Calculated properties

With r²SCAN, we obtain for hP12-WB$_2$ [P6$_3$/mmc] a volume per atom of 9.2 Å³ per atom. Experiment gives WB2 (P63/mmc) a volume of 8.91 Å³/atom (diffraction). Calculations on orthorhombic Cu$_3$Co [Pmmm] (ε$_{biax}$ = +2% in the (001) plane) with SevenNet-l3i5 (machine-learned potential) yield a volume per atom of 11.9 Å³ per atom.